Computed values

Task: estimate the HSE06 result for a (100)-oriented tetragonal Cs$_{2}$SnCl$_{3}$Br surface [I4mm, tetragonal] (8.2 Å slab).
Answer: calculated E$_{g}$ (direct) 2.880 eV

Measurements on bulk LaCoO3 (rhombohedral distorted perovskite, R-3c) find a band gap of 0.6 eV.
Q: What does HSE06 give for the (001) surface of LaCoO3 [Pnma] (5.4 Å film)?
A: The calculated E$_{g}$ (direct) is 2.662 eV.

Task: estimate the HSE06 result for a (11-20)-oriented trigonal CsPbBiCl$_{6}$ surface [P312, trigonal] (7.3 Å slab).
Answer: calculated E$_{g}$ (direct) 4.685 eV

Task: estimate the HSE06+D3 result for a freestanding sheet of orthorhombic NaH$_{3}$O$_{2}$ [Pbca, orthorhombic] (1-layer).
Answer: calculated E$_{g}$ (direct) 5.841 eV